Relaxed structures from a DFT study of Sc on Ge's site in GeSe2 (I-42d)

They can include metastable forms and reference structures, such as a clean host or a free molecule. Learned potentials proposed many of the starting structures, and made any amorphous part.

A periodic cell (Ge15ScSe32, charge -1), relaxed in r2SCAN+rVV10 with forces of up to 0.12 eV/Å left:
48
Lattice="-11.5864 0 0 0 -11.5864 0 -5.7932 -5.7932 9.6418" pbc="T T T"
Ge -5.786 -11.58 0.012
Sc -11.585 -0.004 0.006
Se -10.008 -9.952 1.203
Se -7.23 -7.258 1.187
Se -1.401 -7.228 1.232
Se -10.205 -4.375 1.225
Se -4.355 -4.331 1.181
Se -1.596 -1.626 1.194
Se -7.211 -1.449 1.23
Se -4.368 -10.151 1.262
Ge -5.797 -8.677 2.439
Ge -11.483 -8.649 2.412
Ge -11.711 -2.943 2.397
Ge -5.784 -2.908 2.43
Se -10.199 -13.05 3.502
Se -12.974 -10.126 3.547
Se -4.309 -7.242 3.596
Se -7.263 -4.346 3.593
Se -4.371 -13.083 3.701
Se -7.221 -10.086 3.703
Se -10.148 -7.18 3.719
Se -13.049 -4.414 3.705
Ge -8.744 -2.877 4.741
Ge -14.419 -8.697 4.767
Ge -8.683 -8.63 4.876
Ge -14.5 -2.959 4.869
Se -7.303 -13.006 5.93
Se -4.286 -10.156 5.949
Se -12.973 -7.231 5.926
Se -10.185 -4.318 5.929
Se -13.047 -13.064 6.036
Se -10.133 -10.113 6.043
Se -7.268 -7.177 6.104
Se -4.323 -4.406 6.113
Ge -14.472 -11.585 7.215
Ge -8.708 -11.599 7.212
Ge -14.429 -5.893 7.244
Ge -8.724 -5.663 7.24
Se -13.002 -15.964 8.406
Se -7.392 -15.785 8.432
Se -15.942 -13.029 8.38
Se -7.239 -10.164 8.388
Se -13.047 -10.143 8.45
Se -10.148 -7.186 8.399
Se -10.128 -13.041 8.452
Se -15.726 -7.368 8.462
Ge -11.586 -11.589 9.633
Ge -5.799 -11.599 9.606

A periodic cell (Ge15ScSe32, charge +1), relaxed in r2SCAN+rVV10 with forces of up to 0.19 eV/Å left:
48
Lattice="-11.5864 0 0 0 -11.5864 0 -5.7932 -5.7932 9.6418" pbc="T T T"
Ge -5.756 -11.577 0.136
Ge -11.606 -5.804 0.079
Ge -5.789 -5.804 0.171
Se -0.958 -0.748 0.844
Se -10.703 -10.769 0.903
Se -10.186 -4.292 1.237
Se -1.464 -7.283 1.273
Se -7.208 -1.41 1.334
Se -4.331 -10.152 1.365
Se -7.219 -7.28 1.357
Se -4.353 -4.336 1.354
Ge -11.563 -2.615 2.23
Ge -11.673 -8.922 2.301
Ge -5.801 -2.87 2.536
Ge -5.775 -8.724 2.563
Se -10.038 -7.549 3.362
Se -13.117 -4.015 3.382
Se -10.099 -12.899 3.562
Se -13.027 -10.264 3.682
Se -4.289 -7.309 3.744
Se -7.287 -4.284 3.707
Se -4.45 -12.947 3.796
Se -7.126 -10.235 3.827
Ge -8.845 -14.452 4.812
Ge -14.462 -14.314 4.856
Ge -8.71 -8.848 4.851
Ge -14.363 -8.737 4.899
Se -10.437 -4.357 5.73
Se -12.736 -7.238 5.771
Se -7.467 -7.014 5.987
Se -4.092 -4.558 6.014
Se -7.412 -13.024 6.051
Se -4.231 -10.196 6.103
Se -12.973 -13.098 6.202
Se -10.199 -10.079 6.184
Ge -14.111 -5.969 7.202
Ge -9.02 -5.586 7.172
Ge -8.771 -11.585 7.341
Ge -14.422 -11.607 7.372
Sc -5.779 -5.788 7.884
Se -7.672 -15.71 8.367
Se -15.462 -7.437 8.372
Se -12.965 -15.954 8.521
Se -15.931 -13.039 8.536
Se -7.246 -10.163 8.495
Se -10.127 -7.195 8.521
Se -10.151 -13.03 8.589
Se -13.02 -10.164 8.604

A periodic cell (Ge15ScSe32, net moment 1 μB), relaxed in r2SCAN+rVV10 with forces of up to 0.13 eV/Å left:
48
Lattice="-11.5864 0 0 0 -11.5864 0 -5.7932 -5.7932 9.6418" pbc="T T T"
Ge -5.787 -0.007 0.007
Sc -11.592 -11.563 0.313
Se -7.226 -7.257 1.14
Se -4.349 -4.347 1.113
Se -1.383 -7.248 1.25
Se -10.182 -4.403 1.235
Se -1.645 -1.772 1.23
Se -7.23 -1.452 1.213
Se -4.359 -10.174 1.261
Se -9.926 -9.851 1.269
Ge -5.778 -8.643 2.4
Ge -5.795 -2.943 2.366
Ge -11.425 -8.582 2.494
Ge -11.717 -3.055 2.456
Se -10.245 -13.102 3.53
Se -4.337 -13.152 3.641
Se -12.899 -10.116 3.587
Se -4.261 -7.23 3.551
Se -7.266 -4.361 3.561
Se -7.207 -10.024 3.688
Se -10.139 -7.096 3.82
Se -13.044 -4.529 3.767
Ge -14.448 -8.72 4.769
Ge -8.696 -2.877 4.75
Ge -8.643 -8.567 4.914
Ge -14.514 -3.038 4.877
Se -7.236 -12.987 5.889
Se -4.33 -10.187 5.91
Se -13.066 -13.11 6.01
Se -10.091 -10.106 6.02
Se -13.05 -7.276 6.023
Se -10.114 -4.292 6.005
Se -4.387 -4.418 6.134
Se -7.196 -7.176 6.167
Ge -14.498 -11.615 7.17
Ge -8.667 -11.599 7.181
Ge -14.519 -5.905 7.301
Ge -8.642 -5.649 7.3
Se -13.023 -15.987 8.404
Se -15.957 -13.053 8.364
Se -10.11 -13.047 8.392
Se -13.06 -10.171 8.384
Se -7.216 -10.168 8.394
Se -10.092 -7.173 8.419
Se -7.274 -15.795 8.514
Se -15.861 -7.321 8.559
Ge -11.587 -11.603 9.57
Ge -5.784 -11.615 9.614

A periodic cell (Ge15ScSe32, net moment 1 μB), relaxed in r2SCAN+rVV10 with forces of up to 0.13 eV/Å left:
48
Lattice="-11.5864 0 0 0 -11.5864 0 -5.7932 -5.7932 9.6418" pbc="T T T"
Ge -5.812 -11.58 0.026
Sc -11.622 -11.58 0.129
Se -9.985 -9.931 1.23
Se -7.259 -7.264 1.156
Se -1.438 -7.271 1.195
Se -10.242 -4.395 1.234
Se -4.378 -4.341 1.159
Se -1.673 -1.702 1.185
Se -7.26 -1.442 1.222
Se -4.367 -10.161 1.264
Ge -11.474 -8.621 2.422
Ge -5.798 -8.643 2.412
Ge -11.771 -2.997 2.417
Ge -5.831 -2.924 2.396
Se -10.266 -13.078 3.5
Se -12.951 -10.118 3.56
Se -4.289 -7.224 3.566
Se -7.31 -4.346 3.574
Se -4.395 -13.118 3.676
Se -7.222 -10.035 3.695
Se -10.164 -7.134 3.726
Se -13.099 -4.466 3.732
Ge -8.77 -2.872 4.743
Ge -14.448 -8.705 4.768
Ge -8.695 -8.586 4.882
Ge -2.967 -2.997 4.888
Se -7.312 -12.986 5.896
Se -4.333 -10.165 5.921
Se -13.083 -13.101 6.033
Se -10.162 -10.092 6.007
Se -13.019 -7.258 5.979
Se -10.212 -4.302 5.956
Se -7.263 -7.158 6.119
Se -4.394 -4.433 6.132
Ge -14.514 -11.595 7.186
Ge -8.731 -11.577 7.175
Ge -8.731 -5.645 7.249
Ge -14.492 -5.91 7.277
Se -13.033 -15.977 8.403
Se -7.356 -15.768 8.43
Se -15.98 -13.036 8.364
Se -10.141 -13.024 8.418
Se -13.078 -10.158 8.411
Se -7.257 -10.153 8.37
Se -10.142 -7.166 8.418
Se -15.81 -7.361 8.509
Ge -11.618 -11.589 9.61
Ge -5.836 -11.602 9.597

A periodic cell (Ge15ScSe32, net moment 1 μB), relaxed in r2SCAN+rVV10 with forces of up to 0.14 eV/Å left:
48
Lattice="-11.5864 0 0 0 -11.5864 0 -5.7932 -5.7932 9.6418" pbc="T T T"
Ge -5.774 -11.552 0.043
Ge -11.598 -5.83 0.027
Ge -5.786 -5.815 0.102
Se -1.547 -1.476 1.037
Se -10.09 -10.134 1.098
Se -10.214 -4.342 1.23
Se -4.335 -10.162 1.311
Se -7.231 -7.288 1.283
Se -1.404 -7.29 1.269
Se -4.338 -4.324 1.254
Se -7.213 -1.4 1.268
Ge -11.711 -2.818 2.304
Ge -11.501 -8.789 2.376
Ge -5.786 -8.723 2.506
Ge -5.786 -2.869 2.456
Se -10.182 -12.973 3.453
Se -12.994 -10.216 3.569
Se -10.103 -7.297 3.614
Se -13.065 -4.286 3.61
Se -7.272 -4.295 3.616
Se -4.386 -13.035 3.746
Se -4.301 -7.292 3.672
Se -7.193 -10.145 3.786
Ge -8.819 -2.852 4.718
Ge -14.364 -8.73 4.803
Ge -14.507 -14.493 4.885
Ge -8.662 -8.673 4.908
Se -10.307 -4.338 5.8
Se -12.841 -7.254 5.865
Se -7.368 -13.032 5.97
Se -13.037 -13.08 6.104
Se -10.143 -10.077 6.126
Se -4.257 -10.123 6.064
Se -7.299 -7.079 6.087
Se -4.271 -4.494 6.083
Ge -14.285 -5.905 7.19
Ge -8.841 -5.607 7.171
Ge -14.458 -11.604 7.299
Ge -8.745 -11.608 7.274
Se -12.985 -15.938 8.429
Se -7.596 -15.687 8.425
Se -15.947 -13.052 8.44
Se -7.228 -10.188 8.425
Se -15.531 -7.423 8.438
Se -10.182 -7.162 8.384
Se -10.134 -13.049 8.537
Se -13.031 -10.177 8.543
Sc -5.808 -5.786 9.206

A periodic cell (Ge31ScSe64, charge -1), relaxed in r2SCAN+rVV10:
96
Lattice="0 -11.5864 -9.6418 -11.5864 0 -9.6418 11.5864 0 -9.6418" pbc="T T T"
Sc 0.002 -11.578 -28.905
Se -1.393 -10.094 -25.373
Ge -2.862 -8.71 -24.136
Se -4.314 -10.138 -22.919
Se 1.472 -10.12 -22.913
Se -1.454 -7.248 -22.911
Ge 2.893 -11.574 -21.703
Se -7.192 -10.174 -20.536
Se -1.445 -10.15 -20.497
Se 4.319 -10.139 -20.47
Se -4.355 -7.231 -20.508
Se 1.451 -7.229 -20.51
Se -1.446 -4.37 -20.507
Ge -5.773 -11.578 -19.279
Ge 0.002 -11.583 -19.284
Ge 5.778 -11.581 -19.279
Ge -0.002 -5.808 -19.291
Ge 5.796 -5.787 -19.271
Se -4.351 -10.125 -18.062
Se 1.436 -10.136 -18.073
Se 7.219 -10.137 -18.069
Se -10.02 -9.942 -18.07
Se -1.445 -7.263 -18.098
Se -7.245 -7.247 -18.122
Se 4.353 -7.229 -18.061
Se -4.341 -4.325 -18.127
Se -1.561 -1.633 -18.072
Se 1.404 -4.39 -18.035
Ge -5.802 -8.665 -16.886
Ge -0.009 -8.692 -16.867
Ge 5.785 -8.69 -16.863
Ge -11.482 -8.619 -16.867
Ge -0.101 -2.958 -16.869
Ge -5.783 -2.911 -16.886
Se -1.462 -10.112 -15.657
Se 4.338 -10.127 -15.661
Se 1.445 -7.267 -15.653
Se 7.25 -7.263 -15.665
Se -4.34 -7.213 -15.719
Se -7.247 -4.361 -15.721
Se 4.338 -4.313 -15.67
Se 1.394 -1.484 -15.729
Se -7.234 -10.081 -15.644
Se -4.352 -1.496 -15.644
Se -10.163 -7.16 -15.534
Se -1.425 -4.418 -15.541
Ge -2.942 -8.674 -14.479
Ge -8.64 -2.901 -14.476
Ge 2.867 -2.867 -14.496
Ge 2.878 -8.716 -14.436
Ge -8.677 -8.636 -14.444
Ge -2.907 -2.941 -14.446
Se -4.414 -10.156 -13.378
Se -7.169 -1.417 -13.38
Se -1.497 -7.232 -13.277
Se 4.323 -7.237 -13.269
Se -10.086 -4.341 -13.272
Se 1.456 -4.326 -13.269
Se 7.265 -4.335 -13.264
Se -1.468 -1.456 -13.274
Se 4.318 -1.437 -13.28
Se 1.489 -10.178 -13.2
Se -7.216 -7.24 -13.204
Se -4.368 -4.332 -13.201
Ge -2.951 -11.483 -12.055
Ge 2.894 -5.775 -12.069
Ge 8.691 -5.803 -12.068
Ge -8.631 -0.091 -12.055
Ge -2.89 -0.006 -12.061
Ge -8.669 -5.778 -12.037
Ge -2.914 -5.798 -12.039
Se -1.62 -10.028 -10.853
Se 1.443 -7.206 -10.868
Se -1.452 -4.347 -10.865
Se 4.35 -4.346 -10.863
Se -9.963 -1.543 -10.853
Se 1.446 -1.43 -10.858
Se 7.195 -1.398 -10.897
Se -4.33 -7.237 -10.802
Se -7.256 -4.338 -10.797
Se -4.32 -1.438 -10.828
Ge 5.793 -5.788 -9.654
Ge 0.005 -5.767 -9.647
Se 1.449 -4.311 -8.457
Se -1.4 -7.184 -8.39
Se -4.348 -4.345 -8.422
Se -7.214 -1.433 -8.422
Se -1.432 -1.44 -8.427
Se 4.355 -1.445 -8.417
Ge -5.781 -2.886 -7.222
Ge 0.011 -2.888 -7.223
Se -1.446 -4.31 -6.011
Se 1.462 -1.466 -6.011
Se -4.337 -1.45 -6.015
Ge -2.875 -2.86 -4.791
Se -1.485 -1.396 -3.56

A periodic cell (Ge31ScSe64, charge +1), relaxed in r2SCAN+rVV10:
96
Lattice="0 -11.5864 -9.6418 -11.5864 0 -9.6418 11.5864 0 -9.6418" pbc="T T T"
Se -1.618 -10.14 -25.205
Se 1.425 -10.123 -22.907
Se -1.455 -7.205 -22.874
Se -4.37 -10.133 -22.806
Ge 2.876 -11.545 -21.672
Ge -2.82 -5.737 -21.608
Se -7.231 -10.301 -20.461
Se -1.467 -10.151 -20.466
Se 4.287 -10.05 -20.493
Se -4.298 -7.199 -20.486
Se 1.505 -7.205 -20.519
Se -1.316 -4.281 -20.476
Ge -0.008 -11.572 -19.258
Ge 5.725 -11.457 -19.25
Ge 0.13 -5.731 -19.281
Se -10.711 -10.762 -18.163
Se -7.26 -7.282 -18.216
Se -4.333 -4.276 -18.22
Se -0.881 -0.809 -18.16
Se -4.347 -10.174 -18.087
Se 1.434 -10.118 -18.056
Se -1.362 -7.144 -18.098
Se 1.569 -4.276 -18.063
Se 7.132 -10.012 -17.999
Se 4.303 -7.156 -18.05
Ge -5.859 -8.735 -16.973
Ge 11.398 -8.844 -16.919
Ge -0.014 -8.666 -16.878
Ge 0.184 -2.726 -16.919
Ge 5.689 -8.594 -16.776
Ge 5.882 -2.964 -16.776
Se -10.199 -7.415 -15.892
Se -4.437 -7.212 -15.851
Se -7.16 -4.35 -15.86
Se -1.402 -4.147 -15.894
Se -7.372 -10.183 -15.846
Se -4.227 -1.381 -15.84
Se -1.514 -10.07 -15.721
Se 4.251 -10.093 -15.611
Se 1.606 -1.431 -15.556
Se 1.361 -7.261 -15.536
Se 7.137 -7.181 -15.527
Se 4.437 -4.382 -15.53
Ge -8.736 -8.741 -14.557
Ge -2.995 -8.593 -14.587
Ge -2.859 -2.822 -14.553
Ge 2.803 -8.702 -14.361
Ge 8.602 -8.627 -14.358
Ge 2.976 -2.942 -14.352
Ge 8.77 -2.86 -14.359
Se -4.558 -10.025 -13.527
Se -7.042 -1.529 -13.536
Se -7.254 -7.289 -13.408
Se -1.553 -7.119 -13.424
Se -10.042 -4.44 -13.431
Se -4.346 -4.271 -13.401
Se -1.431 -1.439 -13.264
Se 1.529 -10.47 -13.213
Se 1.446 -4.364 -13.223
Se 4.358 -1.431 -13.158
Se 4.245 -7.35 -13.088
Se 7.334 -4.215 -13.084
Ge -3.161 -11.263 -12.094
Ge -8.621 -5.82 -12.139
Ge -2.977 -5.741 -12.134
Ge -8.439 -0.295 -12.1
Ge 2.814 -5.834 -11.961
Ge -2.892 -0.021 -12.035
Sc -0.007 -11.582 -11.09
Se -4.393 -7.208 -10.918
Se -7.207 -4.354 -10.918
Se -1.513 -4.361 -10.871
Se -9.741 -1.746 -10.854
Se -4.309 -1.51 -10.855
Se -1.852 -9.822 -10.845
Se 1.311 -7.289 -10.826
Se 4.288 -4.368 -10.839
Se 1.444 -1.412 -10.824
Se 7.212 -1.259 -10.823
Ge -5.799 -5.779 -9.654
Ge 5.792 -5.782 -9.672
Ge -0.136 -5.838 -9.635
Ge -5.739 -0.1 -9.607
Se 1.352 -4.416 -8.455
Se -1.574 -7.29 -8.414
Se -4.316 -4.396 -8.414
Se -7.147 -1.542 -8.353
Se -1.451 -1.437 -8.411
Se 4.336 -1.383 -8.444
Ge 5.851 -2.826 -7.337
Ge -0.002 -2.896 -7.24
Se 1.496 -1.493 -6.079
Se -4.27 -1.467 -5.961
Se -1.379 -4.3 -5.899
Ge 2.987 -2.967 -4.954
Se -1.546 -1.087 -3.571

A periodic cell (Ge31ScSe64, net moment 1 μB), relaxed in r2SCAN+rVV10:
96
Lattice="0 -11.5864 -9.6418 -11.5864 0 -9.6418 11.5864 0 -9.6418" pbc="T T T"
Sc 0.002 -11.567 -28.73
Se -1.336 -10.076 -25.347
Ge -2.858 -8.717 -24.117
Se -4.319 -10.15 -22.92
Se 1.479 -10.093 -22.878
Se -1.449 -7.257 -22.89
Ge 2.9 -11.562 -21.681
Ge 2.921 -5.758 -21.628
Se -7.2 -10.147 -20.524
Se -1.448 -10.147 -20.496
Se -4.363 -7.232 -20.51
Se 1.453 -7.228 -20.484
Se -1.448 -4.375 -20.505
Se 4.335 -10.138 -20.443
Ge -5.777 -11.553 -19.268
Ge 0.002 -11.578 -19.282
Ge -0.018 -5.817 -19.275
Ge 5.8 -5.776 -19.222
Se -4.348 -10.101 -18.061
Se 1.428 -10.128 -18.067
Se -1.462 -7.267 -18.082
Se -7.245 -7.234 -18.113
Se -4.343 -4.329 -18.121
Se 7.22 -10.163 -18.027
Se -9.965 -9.864 -18.031
Se 4.354 -7.23 -18.029
Se 1.384 -4.386 -18.022
Se -1.612 -1.69 -18.035
Ge -0.018 -8.694 -16.853
Ge -5.796 -8.649 -16.88
Ge -5.788 -2.917 -16.88
Ge 5.779 -8.699 -16.836
Ge -11.449 -8.555 -16.81
Ge -0.129 -3.005 -16.821
Se 7.259 -7.278 -15.653
Se -4.354 -7.214 -15.67
Se -7.236 -4.347 -15.672
Se 4.328 -4.285 -15.662
Se 1.343 -1.488 -15.709
Se -7.23 -10.057 -15.613
Se -1.475 -10.112 -15.64
Se 4.33 -10.131 -15.628
Se 1.426 -7.264 -15.636
Se -4.356 -1.51 -15.613
Se -10.128 -7.101 -15.477
Se -1.456 -4.463 -15.496
Ge 2.865 -2.846 -14.478
Ge -2.942 -8.677 -14.445
Ge 2.863 -8.708 -14.42
Ge -8.663 -8.603 -14.389
Ge -2.917 -2.964 -14.399
Ge -8.641 -2.883 -14.44
Se -4.405 -10.143 -13.309
Se 4.322 -7.24 -13.258
Se 1.45 -4.306 -13.254
Se -7.18 -1.411 -13.311
Se 4.323 -1.413 -13.278
Se 1.465 -10.158 -13.172
Se -1.495 -7.258 -13.214
Se -7.198 -7.21 -13.153
Se -4.379 -4.353 -13.156
Se -10.084 -4.3 -13.204
Se 7.266 -4.315 -13.25
Se -1.474 -1.472 -13.246
Ge 2.9 -5.762 -12.072
Ge 8.684 -5.803 -12.069
Ge -2.929 -11.496 -12.018
Ge -2.912 -5.805 -11.988
Ge -8.656 -0.062 -12.02
Ge -2.896 -0.007 -12.047
Se 1.439 -7.189 -10.872
Se 4.353 -4.333 -10.863
Se 1.448 -1.426 -10.855
Se 7.204 -1.415 -10.883
Se -1.597 -10.05 -10.775
Se -4.334 -7.237 -10.751
Se -7.246 -4.322 -10.751
Se -1.445 -4.337 -10.842
Se -9.989 -1.503 -10.773
Se -4.337 -1.427 -10.811
Ge 5.791 -5.783 -9.66
Ge 0.023 -5.747 -9.629
Ge 5.784 -0.01 -9.622
Se -1.375 -7.177 -8.371
Se -4.344 -4.321 -8.389
Se 1.465 -4.296 -8.434
Se 4.35 -1.458 -8.413
Se -7.215 -1.393 -8.383
Se -1.423 -1.439 -8.42
Ge -5.774 -2.861 -7.195
Ge 0.022 -2.872 -7.203
Se -1.427 -4.295 -5.983
Se -4.331 -1.425 -5.982
Se 1.475 -1.449 -5.992
Ge -2.865 -2.847 -4.773
Se -1.464 -1.398 -3.527

A periodic cell (Ge15ScSe32, net moment 1 μB), relaxed in HSE06:
48
Lattice="-11.5864 0 0 0 -11.5864 0 -5.7932 -5.7932 9.6418" pbc="T T T"
Ge -11.559 -5.808 -0.001
Sc -0.129 -11.615 0.202
Se -4.379 -10.135 1.215
Se -10.069 -9.995 1.227
Se -7.219 -7.28 1.152
Se -1.39 -7.203 1.25
Se -4.365 -4.382 1.156
Se -10.179 -4.333 1.222
Se -7.189 -1.428 1.235
Se -1.721 -1.922 1.252
Ge -5.801 -8.68 2.417
Ge -11.471 -8.608 2.433
Ge -5.736 -2.887 2.363
Ge -11.692 -3.09 2.536
Se -4.039 -13.134 3.448
Se -10.243 -13.091 3.54
Se -12.932 -10.088 3.58
Se -4.306 -7.274 3.584
Se -7.231 -10.052 3.692
Se -10.146 -7.149 3.73
Se -7.153 -4.25 3.658
Se -12.991 -4.55 3.85
Ge -8.699 -14.42 4.786
Ge -2.895 -8.745 4.78
Ge -8.67 -8.589 4.866
Ge -14.42 -3.03 4.922
Se -7.269 -12.945 5.936
Se -4.322 -10.26 5.904
Se -10.098 -10.069 6.047
Se -13.079 -7.307 6.016
Se -10.113 -4.301 5.95
Se -13.028 -13.079 6.058
Se -7.256 -7.164 6.102
Se -4.342 -4.375 6.122
Ge -14.486 -11.619 7.211
Ge -8.666 -11.516 7.222
Ge -14.518 -5.91 7.289
Ge -8.687 -5.666 7.261
Se -13.046 -15.994 8.385
Se -15.935 -13.038 8.421
Se -10.056 -12.987 8.438
Se -13.061 -10.176 8.424
Se -7.136 -10.124 8.388
Se -10.136 -7.165 8.403
Se -7.346 -15.822 8.486
Se -15.878 -7.304 8.542
Ge -11.59 -17.36 9.626
Ge -11.599 -11.612 9.6

A periodic cell (Ge15ScSe32, net moment 1 μB), relaxed in DD-RSH-CAM with forces of up to 0.13 eV/Å left:
48
Lattice="-11.5864 0 0 0 -11.5864 0 -5.7932 -5.7932 9.6418" pbc="T T T"
Ge -11.558 -5.804 0.002
Sc -0.126 -11.613 0.191
Se -4.382 -10.135 1.22
Se -10.074 -9.996 1.238
Se -7.229 -7.28 1.151
Se -1.388 -7.197 1.25
Se -4.37 -4.383 1.152
Se -10.183 -4.324 1.224
Se -1.726 -1.932 1.241
Se -7.188 -1.43 1.233
Ge -5.802 -8.675 2.408
Ge -11.473 -8.606 2.433
Ge -5.735 -2.887 2.357
Ge -11.694 -3.092 2.544
Se -4.021 -13.143 3.433
Se -10.246 -13.101 3.549
Se -12.934 -10.086 3.575
Se -4.304 -7.288 3.586
Se -7.225 -10.033 3.696
Se -10.14 -7.154 3.728
Se -7.149 -4.241 3.661
Se -12.988 -4.551 3.855
Ge -8.698 -14.423 4.794
Ge -2.89 -8.749 4.786
Ge -8.668 -8.585 4.873
Ge -14.417 -3.034 4.929
Se -7.266 -12.945 5.933
Se -4.324 -10.259 5.903
Se -10.121 -4.3 5.946
Se -10.1 -10.066 6.045
Se -13.08 -7.311 6.021
Se -13.032 -13.079 6.059
Se -7.256 -7.161 6.111
Se -4.342 -4.38 6.117
Ge -14.487 -11.616 7.207
Ge -8.666 -11.513 7.212
Ge -14.513 -5.908 7.287
Ge -8.696 -5.664 7.255
Se -13.041 -15.999 8.387
Se -15.931 -13.027 8.426
Se -10.051 -12.977 8.433
Se -13.058 -10.191 8.428
Se -7.135 -10.13 8.384
Se -10.136 -7.16 8.408
Se -7.36 -15.824 8.483
Se -15.876 -7.299 8.53
Ge -11.589 -17.359 9.633
Ge -11.598 -11.622 9.607

A periodic cell (Ge15ScSe32, charge +1), relaxed in HSE06:
48
Lattice="-11.5864 0 0 0 -11.5864 0 -5.7932 -5.7932 9.6418" pbc="T T T"
Ge -5.76 -11.579 0.13
Ge -11.605 -5.797 0.078
Ge -5.795 -5.799 0.166
Se -10.723 -10.796 0.925
Se -0.928 -0.757 0.882
Se -1.422 -7.319 1.248
Se -10.215 -4.261 1.227
Se -7.208 -1.412 1.326
Se -4.337 -10.161 1.358
Se -7.207 -7.282 1.352
Se -4.371 -4.336 1.353
Ge -11.662 -8.949 2.308
Ge -11.558 -2.601 2.256
Ge -5.764 -8.721 2.547
Ge -5.81 -2.871 2.526
Se -10.022 -7.572 3.348
Se -13.129 -4 3.37
Se -10.078 -12.905 3.556
Se -13.058 -10.25 3.668
Se -4.304 -7.305 3.736
Se -7.275 -4.282 3.708
Se -4.481 -12.976 3.815
Se -7.098 -10.199 3.841
Ge -8.825 -14.456 4.804
Ge -14.496 -14.345 4.864
Ge -8.68 -8.819 4.86
Ge -14.383 -8.722 4.887
Se -10.408 -4.347 5.732
Se -12.759 -7.245 5.772
Se -7.471 -6.979 5.987
Se -4.092 -4.599 6.004
Se -7.417 -13.028 6.05
Se -4.224 -10.192 6.087
Se -13.022 -13.129 6.214
Se -10.162 -10.053 6.191
Ge -14.108 -5.964 7.199
Ge -9.017 -5.581 7.182
Ge -8.767 -11.586 7.337
Ge -14.43 -11.605 7.365
Sc -5.783 -5.79 7.916
Se -7.66 -15.738 8.391
Se -15.464 -7.402 8.391
Se -12.95 -15.966 8.504
Se -15.926 -13.01 8.542
Se -7.249 -10.182 8.494
Se -10.146 -7.178 8.499
Se -10.147 -13.013 8.592
Se -13.024 -10.173 8.593

A periodic cell (Ge15ScSe32, atomic moments summing to 0.7 μB), relaxed in HSE06:
48
Lattice="-11.5864 0 0 0 -11.5864 0 -5.7932 -5.7932 9.6418" pbc="T T T"
Sc -11.693 -11.592 0.185
Se -7.218 -7.284 1.149
Se -4.38 -10.145 1.226
Se -10.053 -9.979 1.24
Se -4.375 -4.38 1.158
Se -10.183 -4.333 1.227
Se -1.709 -1.905 1.237
Se -7.196 -1.433 1.232
Se -1.384 -7.197 1.252
Ge -5.795 -8.679 2.413
Ge -11.468 -8.6 2.435
Ge -5.753 -2.894 2.366
Ge -11.696 -3.086 2.533
Se -4.086 -13.141 3.476
Se -10.243 -13.105 3.551
Se -12.925 -10.09 3.576
Se -4.298 -7.281 3.582
Se -7.223 -10.041 3.695
Se -10.139 -7.145 3.73
Se -7.173 -4.261 3.651
Se -13.004 -4.542 3.836
Ge -8.704 -14.431 4.795
Ge -2.886 -8.745 4.781
Ge -8.664 -8.585 4.867
Ge -14.434 -3.03 4.919
Se -7.268 -12.947 5.93
Se -4.319 -10.25 5.908
Se -10.098 -10.067 6.037
Se -13.074 -7.311 6.021
Se -10.123 -4.306 5.959
Se -13.038 -13.083 6.052
Se -7.255 -7.165 6.111
Se -4.341 -4.384 6.122
Ge -14.487 -11.618 7.207
Ge -8.668 -11.514 7.209
Ge -14.508 -5.907 7.287
Ge -8.688 -5.667 7.264
Se -13.028 -16 8.383
Se -15.94 -13.032 8.413
Se -10.052 -12.982 8.431
Se -13.059 -10.187 8.425
Se -7.141 -10.127 8.387
Se -10.129 -7.169 8.409
Se -7.355 -15.817 8.48
Se -15.859 -7.304 8.544
Ge -11.585 -17.37 9.635
Ge -17.353 -11.598 9.641
Ge -11.596 -11.618 9.602

A periodic cell (Ge15ScSe32, charge -1), relaxed in HSE06:
48
Lattice="-11.5864 0 0 0 -11.5864 0 -5.7932 -5.7932 9.6418" pbc="T T T"
Ge -5.79 -11.58 0.017
Sc -11.587 -0.004 0.004
Se -10.031 -9.966 1.202
Se -7.211 -7.259 1.192
Se -1.394 -7.236 1.221
Se -10.211 -4.369 1.219
Se -4.37 -4.335 1.188
Se -1.574 -1.621 1.189
Se -7.207 -1.449 1.226
Se -4.376 -10.151 1.255
Ge -5.791 -8.68 2.436
Ge -11.479 -8.64 2.404
Ge -11.714 -2.952 2.39
Ge -5.792 -2.906 2.423
Se -10.199 -13.088 3.503
Se -12.97 -10.086 3.551
Se -4.308 -7.259 3.596
Se -7.268 -4.322 3.594
Se -4.377 -13.104 3.696
Se -7.211 -10.063 3.71
Se -10.149 -7.189 3.719
Se -13.043 -4.397 3.713
Ge -14.424 -8.692 4.777
Ge -8.745 -2.879 4.754
Ge -8.688 -8.629 4.869
Ge -14.499 -2.956 4.865
Se -7.315 -13.001 5.929
Se -4.275 -10.161 5.944
Se -12.98 -7.234 5.926
Se -10.177 -4.327 5.924
Se -13.063 -13.068 6.036
Se -10.12 -10.11 6.039
Se -7.297 -7.181 6.103
Se -4.291 -4.408 6.112
Ge -14.478 -11.591 7.209
Ge -8.704 -11.591 7.207
Ge -14.423 -5.901 7.245
Ge -8.729 -5.662 7.238
Se -13.008 -15.981 8.411
Se -7.385 -15.807 8.429
Se -15.937 -13.012 8.396
Se -10.125 -13.012 8.449
Se -13.047 -10.172 8.444
Se -7.239 -10.177 8.394
Se -10.139 -7.163 8.414
Se -15.737 -7.346 8.462
Ge -11.586 -11.589 9.639
Ge -5.8 -11.597 9.615
